Simulation summary

Within vdW-DF3-opt2, AgGaTe₂ (P4̄m2, #115) is found to have a C44 of 19.67 GPa, a Poisson's ratio (Hill) of 0.360, a longitudinal sound speed in the polycrystalline material of 3.310 km/s, a polycrystalline transverse sound velocity of 1.548 km/s and a Θ_D (elastic) of 165.3 K. Experimentally, AgGaTe2 (I-42d) has a longitudinal speed of sound of 2.99 km/s. Experimentally, AgGaTe2 (chalcopyrite, I-42d) has a Debye temperature of 212 K. Nb₂MoO₈ (C2/m, #12) was studied in DFT (r2SCAN), where its volume equals 13.8 Å3/atom. HP1-SiS₂ (P2₁/c, #14) (-1.2% uniaxial strain along [001]) was studied in r2SCAN+D3(BJ), where its conduction-band effective mass equals 0.56 mₑ. Zr₄Ti₄CuAg₃ (Cm, #8) (+3% biaxial strain in the (010) plane, other dimensions held) was studied in DFT-PBEsol, where its electronic density of states near the Fermi level (within about 0.4 eV) equals 0.912 states/eV per atom, its strain energy equals 24.23 meV per atom and its mean in-plane normal stress in the tension-positive convention equals 6.847 GPa. Within HSE06+D3, alpha-CO (P2₁3, #198) (-3.6% uniaxial strain along [001]) (remark: doubtful: the cells may differ in a second way, such as a distortion that only some of them made, so their differences needn't come from the stated change) is found to have a calculated E_gap of 7.92 eV. Within WC, Hf2GeSiO8 (P-4m2) is found to have a volume of 11.9 Å3/atom. Mo3Pt5 (Pbam) was studied in vdW-DF-cx (remark: doubtful: it includes the strain energy of another functional's geometry), where its formation energy per atom equals -0.24 eV per atom. Within SOGGA11, HfN (P63/mmc) (started as P63/mmc) is found to have a C33 of 601.8 GPa, a C44 of 138.7 GPa, a Poisson's ratio (Hill) of 0.234, a longitudinal sound speed in the polycrystalline material of 6.115 km/s, a polycrystalline transverse sound velocity of 3.602 km/s and a Θ_D (elastic) of 525.3 K. Measurements on HfN (B1, Fm-3m) find a Debye temperature of 421 K (calorimetric, computed per mole of metal atoms only, low-temperature specific heat). Measurements on HfN (cubic, Fm-3m) find a Poisson's ratio of 0.25. Within DFT (LDA), Bi2S3 (P21/c) is found to have a calculated E_gap of 0.48 eV. In experiments on Bi2S3 (orthorhombic, Pnma), the band gap is 1.3 eV. IrPt₃ (Pm3̄m, #221) was studied in DFT (LDA), where its volume equals 14.5 Å3/atom. L10 CoPt (P4/mmm) (-0.5% uniaxial strain along [001]) was studied in EAM (force field), where its volume equals 12.9 Å3/atom. Experimentally, unstrained CoPt (P4/mmm) has a volume of 13.34 Å³/atom (diffraction). Within DFT (r2SCAN), Ag₃Cu₃Ga₂ (Pmmm, #47) (on the lattice of Pd3Cu3Ga2) is found to have a nearest-neighbor distance averaged over all atoms of 2.594 angstrom and a mean distance d_avg of the 12 nearest atoms from the Ag site of 2.682 angstrom. Within DFT-PBEsol, CdAsP (R3m) is found to have a volume of 20.1 Å3/atom. PdIn2F5 (P4/mmm) (-1% biaxial strain in the (001) plane) was studied in PET-OMat-S (machine-learned potential), where its strain energy equals 0.432 meV per atom and its mean in-plane normal stress in the tension-positive convention equals -0.353 GPa. NdNi₄Cu (Cmmm, #65) was studied in PET-OMat-S (machine-learned potential), where its volume equals 14.2 Å3/atom. AgAlO2 (R-3m) (on the lattice of AgGaO2) was studied in SevenNet-0 (machine-learned potential), where its bulk modulus B equals 106 GPa.